Simulation summary

According to optPBE-vdW, SiSbTe3 (R-3, no. 148) has an atomic volume of 34.1 Å³ per atom.

At the HISS level, TiTaGe<sub>2</sub> (Pmmm, orthorhombic) shows a density of electronic states g(E) within roughly 0.2 eV on either side of the Fermi level of 0.387 states/eV per atom and an average Fermi velocity of 6.542 10⁵ m/s.

At the DFT-PBEsol level, Au<sub>2</sub>InO<sub>4</sub> (I4<sub>1</sub>/a, tetragonal) shows a calculated energy gap of 0.00 eV.

At the r2SCAN+D3(BJ) level, SrMgZn2 (R3m) shows a heat of formation of -0.14 eV/atom.

According to SCAN+rVV10, Mg<sub>2</sub>HgO<sub>3</sub> (P-6m2, hexagonal) has a heat of formation of -1.92 eV/atom.

According to PBEsol+D3(BJ), Li<sub>6</sub>NCl<sub>3</sub> (P-3m1, trigonal) has an atomic volume of 13.4 Å³ per atom.

At the GAM level, 2H-copper(I) aluminate shows an atomic volume of 10.5 Å³ per atom. Experimentally, it has a volume of 9.99 Å³/atom (diffraction).

According to DFT-HSE06, TlZnInCl6 (P312) has a heat of formation of -1.23 eV/atom.

At the SevenNet-l3i5 (machine-learned potential) level, Cu<sub>2</sub>HgSiSeS<sub>2</sub>Te (Cm, monoclinic) ([100] axis strained uniaxially by -0.5%) shows an atomic volume of 22.8 Å³ per atom.

According to HSE12s, CaMgAg (I4mm) has an average Fermi velocity of 6.128 10⁵ m/s.

At the DFT-PBEsol level, Sc<sub>4</sub>N<sub>2</sub>O<sub>3</sub> (C2/m, monoclinic) shows a θ<sub>D</sub>^el of 661.4 K.

According to DFT (LDA), KO<sub>2</sub>Cl (Cmcm, orthorhombic) has a relative permittivity ε<sub>r</sub> (electronic contribution, averaged over directions) of 2.664 and a zero-frequency electronic refractive index (directional average) of 1.632.

At the GAM level, MgHfRh4Zn2 (P4/mmm, no. 123) shows an atomic volume of 15.2 Å³ per atom.

At the DFT-PBEsol level, rhombohedral lanthanum aluminum oxide (+1.6% (10-10) biaxial strain) (remark: without LO-TO splitting) shows a highest optical phonon frequency at Γ of 730 cm^-1.

At the DFT-r2SCAN level, SiSe<sub>2</sub> (silicon diselenide) (I-42d, tetragonal) shows an atomic volume of 26.4 Å³ per atom. As measured, SiSe2 (Ibam) has a volume of 28.28 Å³/atom (diffraction).

At the DFT-HSE06 level, Nb5Al3 (Cmmm) shows a heat of formation of -0.32 eV/atom.